Computed values

Within r²SCAN, AgVO3 (R3c) is found to have a magnetization M of 0.00 μB per atom.
Within r²SCAN+U, the (100) surface of NaNbSb2O6 (Pa-3) is found to have a VBM depth below vacuum of 5.84 eV.
Within r²SCAN, for one domain at 0 K, SrZn2O3 (Imm2) is found to have an abs(d_33) of 38.3 pC/N.
RuVO4 (P21/c) was studied in r²SCAN, where its maximum magnetic moment on an individual atom equals 0.54 Bohr magnetons, its net magnetization equals 0.09 T, its absolute DOS spin polarization at E_F equals 47 % and its min(E_non-FM) − E_FM equals -8 meV per magnetic atom.
Within Meep, on r²SCAN+rVV10 with the gap of HSE06, trigonal lithium gallium ditelluride (LiGaTe2) (No. 156) is found to have an extinction ratio of the wire grid at 248 nm of 30.9 dB and a wire-grid transmittance T at λ = 248 nm of 45 %.
Within r²SCAN, rhombohedral MgZnMnTi3O8 (No. 160) is found to have a mean atomic volume of 10.9 Å³ per atom.
As measured, MgAl2S4 (Pnma) has a volume of 19.10 Å³/atom (diffraction). MgAl2S4 (R-3m) was studied in HSE06+D3, where its mean atomic volume equals 19.7 Å³ per atom.
orthorhombic CoSnTa2O8 (No. 71) was studied in r²SCAN+U, where its mean atomic volume equals 11.7 Å³ per atom.
The (221) face of cubic TlTe3 (No. 229) was studied in r²SCAN+rVV10 (remark: perhaps lowered by a distortion), where its surface energy equals 0.28 J/m2.
Within HSE06, on the structure from r²SCAN, monoclinic Ti6Sn7O26 (No. 15) is found to have an ε_∞ (HSE06) of 4.61.
Within r²SCAN+U, tetragonal CuNi3O4 (No. 140) is found to have a heat of formation of -1.10 eV atom⁻¹.
Within r²SCAN, MgScAlTiO6 (R3) is found to have a theoretical energy gap of 3.77 eV.
La2Rh5PdB4 (Pmmm) (spin-orbit: if heavy) was studied in r²SCAN with the coupling to phonons, where its γ (r2SCAN, with SOC correction if any) equals 14.87 mJ/(mol K²).
cubic LiNi3O4 (No. 221) was studied in r²SCAN, where its magnetization M equals 0.00 μB per atom.
trigonal Ba6HfTe4S6 (No. 147) was studied in HSE06, where its theoretical energy gap equals 0.59 eV.
monoclinic Na2NiSnO4 (No. 12) (temperature: 300) was studied in Boltzmann equation in PET-OMat, on a structure that the potential relaxed and DFT didn't, where its isotropic average of the lattice thermal conductivity κ_l at 300 K from MLP-based BTE calculations equals 3.49 W/mK, its κ_ph at 300 K along the most thermally conductive direction, from the BTE using a machine learning potential (MLP) equals 4.07 W/mK, its smallest principal value of the MLIP-based BTE lattice thermal conductivity tensor at 300 K equals 2.81 W/mK, its ratio of maximum to minimum directional lattice thermal conductivity at 300 K from the Boltzmann transport equation with a machine learning interatomic potential equals 1.45, its direction-averaged LTC in the isotopically pure limit at 300 K (MLP-based phonon BTE) equals 3.51 W/mK and its avg. phonon linewidth/frequency (300 K, BTE, ML potential) equals 2.33 %.